## rhombohedral Bi₂Te₃
r2SCAN, Reuss's bound, as under hydrostatic pressure results
compression modulus: 16 GPa
experimental value: bulk modulus = 28.1 GPa (powder, equation-of-state fit below 3.2 GPa)